formula	symmetry	system	theory	remark	highest zone-center phonon [cm⁻¹]	measured
MoSSe	P6_3mc, #186	[1-100] axis strained by +1.6%, remaining dimensions unchanged	GFN1-xTB (tight binding)	doubtful: it relaxed to a cell whose proportions differ from the given one's by over 8%; without LO-TO splitting	361	MoSSe (P3m1): highest zone-centre phonon 442 cm⁻¹ (film, 1 layer, 10 K, Raman)